RhTa5 (space group P4/mmm)
functional: HSE06
mean atomic volume: 17 A^3/atom

CaBaOS (space group P6_3mc)
functional: PBEsol+U
remark: doubtful
hole effective mass m_h* harmonically averaged over directions: 2.473 m₀

IrNbW2 (space group P4_2/mmc), on the lattice of Ta2NbIr
functional: r²SCAN+SOC
DOS near E_F (about ±0.2 eV): 1.116 states/eV per atom

AlCdSbTe (space group R3m), on the lattice of ZnAlSbTe
functional: evGW0@r²SCAN
calculated electronic band gap: 2.4 eV

NiZn2 (space group P-3m1)
functional: PET-OMat-S (machine-learned potential)
formation enthalpy: -0.1 eV atom⁻¹

CoCa3C4 (space group C2/m)
functional: HSE06
formation enthalpy: 0.0 eV atom⁻¹

CdPb3S2Se2 (space group R3m), -4.5% uniaxial strain along [11-20], other dimensions held
functional: HSE06
mean NN distance: 2.859 Å
shortest Pb–neighbor distance in the first coordination shell: 2.894 Å
maximum distance from Pb to its first-shell neighbors: 3.048 Å

RbBa2TaO5 (space group Immm)
functional: SCAN
calculated electronic band gap: 3.7 eV

NaIO3 (space group P63)
functional: PBEsol
remark: doubtful: two programs disagree under PBEsol
lattice thermal conductivity parallel to c (300 K): 1.403 W/(m·K)

Sn5Si (space group P-62m)
functional: rev-vdW-DF2
formation enthalpy: 0.3 eV atom⁻¹

SnBaLiNaO4 (space group I-4)
functional: LDA
remark: doubtful: it includes the strain energy of another functional's geometry
alloy formation enthalpy from the I-42m parent compounds Li2BaSnO4 and Na2BaSnO4: -13.70 meV per atom

In4NP3 (space group R3m), +2% biaxial strain in the (0001) plane
functional: HSE06
calculated electronic band gap: 0.0 eV

PdP2 (space group C2/c), -2.4% uniaxial strain along [001]
functional: evGW0@r²SCAN
calculated electronic band gap: 0.6 eV
experiment: unstrained PdP2 (C2/c): band gap 0.65 eV

InScN2 (space group R-3m), +1.6% biaxial strain in the (0001) plane
functional: r2SCAN
relative change in the (0001) interplanar spacing: -0.829 %

Sc2Co2MnRuGe4 (space group C222)
functional: r2SCAN
remark: not the ground state
lowest zone-center optical phonon frequency (negative if imaginary): 66.86 cm⁻¹

Bi2OS2 (space group P4/nmm), +6.75% shear strain between [001] and [100]
functional: rVV10
lowest zone-center optical phonon frequency (negative if imaginary): 22.03 cm⁻¹

Gd2Si2O7 (space group C2/m)
functional: r2SCAN
Debye temperature derived from elastic moduli: 446.9 K

GaCaBa (space group P4/nmm)
functional: vdW-DF3-opt2
DOS near E_F (about ±0.2 eV): 0.665 states/eV per atom

IrRbS2 (space group R3m)
functional: PBEsol
formation enthalpy: -0.7 eV atom⁻¹

CrN (space group P-6m2)
functional: LDA
mean atomic volume: 8 A^3/atom
experiment: CrN (Fm-3m): volume 8.92 Å³/atom (diffraction)

Mo4Ir3Pt (space group Cmm2)
functional: r2SCAN
mean atomic volume: 15 A^3/atom

Sc2Mg2Si2O (space group I4/mmm)
functional: r²SCAN-L
mean atomic volume: 18 A^3/atom

SnGeSi6 (space group P3m1)
functional: HSE06
calculated smallest valence-to-conduction band gap at the same k-point: 0.573 eV

Mg2SSe (space group P-4m2), +0.5% biaxial strain in the (100) plane
functional: r2SCAN
c lattice constant: 5.816 Å
ρ_calc: 2.710 g/cm^3
mean NN distance: 2.492 Å
shortest S–neighbor distance in the first coordination shell: 2.469 Å
maximum distance from S to its first-shell neighbors: 2.474 Å
relative change in the (100) interplanar spacing: -0.432 %

NaClF6 (space group R-3)
functional: PET-MAD-S 1.6 (machine-learned potential)
compression modulus: 23 GPa

SrBaLi2As2 (space group P-3m1)
functional: N12
mean atomic volume: 25 A^3/atom

Al3ScN4 (space group Pm)
functional: PBEsol on HSE06 bands with spin–orbit coupling
electron mobility averaged over all directions at 300 K: 409.5 cm²/(V s)
average electron mobility in the strained plane at 300 K: 502.8 cm²/(V s)
μ_n (300 K, normal to strain plane): 222.9 cm²/(V s)

ScGaAl2N4 (space group Cmmm), +1% biaxial strain in the (100) plane
functional: mBEEF
strain energy: 3.123 meV per atom
mean biaxial stress (tension positive): 5.597 GPa

AgAu2Cu2 (space group C2/c), +1.5% biaxial strain in the (001) plane, other dimensions held
functional: v2-sregTM
calculated electronic band gap: 0.0 eV

MgNaAsO4 (space group I-4), at 5 GPa
functional: PBEsol
mean atomic volume: 14 A^3/atom

SnMgP2 (space group I-42d), +3.6% uniaxial strain along [110], other dimensions held
functional: PBEsol
remark: doubtful
static dielectric constant: 13

NiRhHg3Mg (space group C2/m), at 4 GPa
functional: HSE06
remark: without LO-TO splitting
highest phonon wavenumber at q = 0 (without LO–TO splitting): 321 cm⁻¹